Computed values

Experiment gives TlErSe2 (R-3m) a = 4.107 Å (powder XRD). Experiment gives TlErSe2 (monoclinic) a density of 7.56 g/cm³ (X-ray). We ran DFT (PBEsol) on TlErSe₂ (space group No. 166) and found that its lattice parameter along the a axis is 4.121 Å, its c-axis lattice parameter is 22.30 Å, its calculated density is 8.045 g cm⁻³ and its average nearest-neighbor distance is 2.935 Å.
We ran SevenNet-l3i5 (machine-learned potential) on MoWN₂ (space group No. 51) (+2% [010] uniaxial strain) and found that its average volume per atom is 10.3 Å³ per atom.
When SnNiCu₂ (space group No. 63) (-1% (001) biaxial strain) is calculated with DFT (PBE), the lattice parameter along the a axis is 5.315 Å, the lattice parameter b is 9.523 Å, the c-axis lattice parameter is 4.371 Å, the calculated density is 9.141 g cm⁻³, the average nearest-neighbor distance is 2.582 Å and the shortest center-to-vertex distance in the Ni coordination polyhedron is 2.620 Å.
When VMnLa₂O₆ (space group No. 123) is calculated with vdW-DF-cx, the magnetic moment is 0.48 Bohr magnetons per atom.
When Nb2CIn MAX phase (space group P63/mmc) is calculated with DFT (r2SCAN), the lowest q = 0 optical phonon frequency ν_opt (minus sign if imaginary) is 67.64 1/cm.
We ran DFT (PBEsol) on Ni₄GeSi₃ (space group No. 4) and found that its ΔH_f is -0.53 eV atom⁻¹.
When Zn₂MgSeTe₂ (space group No. 156) is calculated with DFT (r2SCAN), the average volume per atom is 28.1 Å³ per atom.
In experiments on GeO2 (P42/mnm), the volume is 9.26 Å³/atom (diffraction). When rutile GeO₂ (space group No. 136) is calculated with PET-OMat-S (machine-learned potential), the average volume per atom is 9.8 Å³ per atom.
We ran DFT (PBEsol) on Tl₃AsSe₂S (space group No. 8) and found that its CBM effective mass is 0.28 m0.
When ZnMgO₂ (space group No. 156) is calculated with DFT (PBE), the total energy with respect to the P-4m2 structure is -12.66 meV/atom.
We ran DFT (PBE) on Y2Sc4AlN7 (space group Imm2) (+2% uniaxial strain along [100]) and found that its lattice parameter along the a axis is 3.298 Å, its lattice parameter b is 4.609 Å, its c-axis lattice parameter is 22.64 Å, its calculated density is 4.657 g cm⁻³, its average nearest-neighbor distance is 2.252 Å and its shortest center-to-vertex distance in the N coordination polyhedron is 2.160 Å.
When CsO (space group No. 71) is calculated with GLLB-SC, the theoretical direct gap E_g,dir is 4.748 eV.
When GeGa₂Te₄ (space group No. 166) (fixed GeSc₂Te₄ cell) is calculated with r2SCAN+rVV10, the DOS within ~0.2 eV of E_F is 0.525 states/eV per atom.
When Ga₂TeSe (space group No. 160) is calculated with PBEsol+D3, the average volume per atom is 26.5 Å³ per atom.
When Hg₂Sb₂Te₅ (space group No. 164) is calculated with PET-OMat-S (machine-learned potential) (remark: doubtful: it includes the strain energy of another functional's geometry), the ΔH_f is -0.06 eV atom⁻¹.
When ZrSnO₃ (space group No. 221) (fixed PbZrO₃ cell) is calculated with DFT (PBEsol), the elastic stiffness constant C44 is 57.51 GPa, the ν_H is 0.301, the longitudinal wave speed c_L in a polycrystal is 6.640 km/s, the speed of sound (shear waves, polycrystal) is 3.542 km/s and the Debye temperature Θ_D from the average sound velocity is 486.6 K.
We ran DFT (PBEsol) on BaCdF4 (space group R-3m) and found that its average volume per atom is 16.2 Å³ per atom.
When LiPtInPb (space group F-43m) is calculated with SCAN, the DOS within ~0.2 eV of E_F is 0.283 states/eV per atom and the Fermi-surface average of v_F is 9.012 10⁵ m/s.
Experiment gives VN (Fm-3m) a volume of 8.77 Å³/atom (diffraction). When rock salt VN (space group No. 225) is calculated with GFN1-xTB (tight binding), the average volume per atom is 8.3 Å³ per atom.
When Ti₂SrPbO₆ (space group No. 99) is calculated with LAK (remark: doubtful), the CBM effective mass is 0.73 m0.
When NiPtGeSi (space group No. 6) (at p = 15 GPa) is calculated with PET-OMat-S (machine-learned potential), the average volume per atom is 13.4 Å³ per atom.
We ran DFT (PBE) on SnBi₂ZnO₆ (space group No. 8) and found that its ΔH_f is -1.28 eV atom⁻¹.
Measurements on AlN (F-43m) find a smallest direct gap of 5.93 eV (film, spectroscopic ellipsometry). When AlN (space group No. 216) (-0.8% (110) biaxial strain) is calculated with GW (G₀W₀@PBE), the theoretical direct gap E_g,dir is 5.676 eV.
We ran PET-MAD-S 1.6 (machine-learned potential) on AlLiPI (space group No. 186) (+2% (0001) biaxial strain, out-of-plane dimension fixed) and found that its strain energy is 3.875 meV/atom and its direction-averaged in-plane stress σ_ip (positive for tension) is 1.098 GPa.
When AlScLa₂O₆ (space group No. 187) is calculated with AM05, the average volume per atom is 14.3 Å³ per atom.
We ran DFT (PBEsol) on Mo₂WNb (space group No. 225) and found that its ΔH_f is -0.11 eV atom⁻¹.
We ran PET-MAD-S 1.6 (machine-learned potential) on In₅P₂As₃ (space group No. 44) (-1% (010) biaxial strain) (remark: without LO-TO splitting) and found that its highest Γ-point phonon frequency is 320 1/cm.
Experimentally, NiAs (P63/mmc) at ambient pressure has a volume of 14.07 Å³/atom (diffraction). When nickeline (NiAs) (space group P63/mmc) (at 15 GPa) is calculated with MACE-MPA-0 (machine-learned potential), the average volume per atom is 13.3 Å³ per atom.
We ran DFT-LDA on Mg3ZnO4 (space group Pm-3m) and found that its theoretical direct gap E_g,dir is 3.439 eV.
When ZnHgFeCr (space group No. 99) (at p = 8 GPa) is calculated with RPBE (remark: not the ground state), the magnetic moment is 1.42 Bohr magnetons per atom.
We ran DFT (PBE) on NiAs-type CuSn (at p = 3 GPa) and found that its DOS within ~0.2 eV of E_F is 0.335 states/eV per atom and its Fermi-surface average of v_F is 11.52 10⁵ m/s.
We ran PBE+D3(BJ) on Hf₂S₂SeTe (space group No. 156) and found that its DOS within ~0.2 eV of E_F is 0.190 states/eV per atom.